Ca₂Pd₂Sn (space group Fdd2) / r2SCAN / mean atomic volume: 23.2 Å³/atom
Be₈Cd₇P₃₂PbSn₁₆ (space group P-4) / r²SCANh / mean atomic volume: 22.6 Å³/atom
CsCuS₃Te (space group P2₁3) / r²SCAN+rVV10 / mean atomic volume: 31.2 Å³/atom
AgO₆TlV₂ (space group C2/c) / HSE06 / mean atomic volume: 16.3 Å³/atom [observed: volume 15.63 Å³/atom (diffraction)]
tetragonal Fe2B (space group I4/mcm) / r2SCAN / mean atomic volume: 9.2 Å³/atom [observed: volume 9.24 Å³/atom (diffraction)]
Zn5Se4S (space group R3m) / r2SCAN / mean atomic volume: 22.1 Å³/atom
Au₂Pd₃Tb (space group Cmmm) / r2SCAN / mean atomic volume: 17.3 Å³/atom
cubic dirubidium sulfide / r²SCAN+rVV10 / mean atomic volume: 38.1 Å³/atom [observed: volume 37.31 Å³/atom (diffraction)]
As₂CdSn₂ (space group R-3m) / r²SCANh / mean atomic volume: 24.6 Å³/atom
In₃ScZr₁₂ (space group P4/mmm) / r2SCAN / mean atomic volume: 22.6 Å³/atom
Mg₂OSe (space group P4/nmm) / r²SCAN+rVV10 / mean atomic volume: 15.1 Å³/atom
Ca16Mg7TiBi16 (space group P1) / r²SCAN+rVV10 / mean atomic volume: 30.9 Å³/atom
PbPt₈ (space group C2/m), no spin / r2SCAN / mean atomic volume: 16.3 Å³/atom
BSe (boron monoselenide) (space group R-3m) / rev-vdW-DF2 / mean atomic volume: 16.3 Å³/atom
Ca₂Nb₂O₇ (calcium pyroniobate) (space group P2₁/c) / r2SCAN / mean atomic volume: 16.0 Å³/atom [observed: Ca2Nb2O7 (Pna21): volume 12.72 Å³/atom (diffraction)]
Li3Mg5PbSb3 (space group R3m) / r²SCAN+rVV10 / mean atomic volume: 24.7 Å³/atom
CaO₂V (space group R-3m) / r2SCAN / mean atomic volume: 11.5 Å³/atom
CaF₆LuNa (space group Imm2) / r2SCAN / mean atomic volume: 12.9 Å³/atom
Al₃Fe₄Si (space group P-1) / r2SCAN / mean atomic volume: 13.2 Å³/atom
Ge₂NiZr₂ (space group C2/m) / r2SCAN / mean atomic volume: 16.9 Å³/atom
TmCrO₃ (thulium chromite) (space group Pnma) / r²SCAN+U+rVV10 / mean atomic volume: 10.5 Å³/atom
GaO₉V₃ (space group C2/c) / r2SCAN / mean atomic volume: 15.0 Å³/atom
MnNi2 (space group Immm) / r2SCAN / mean atomic volume: 11.4 Å³/atom
HfW (space group Cmmm) / r2SCAN / mean atomic volume: 18.2 Å³/atom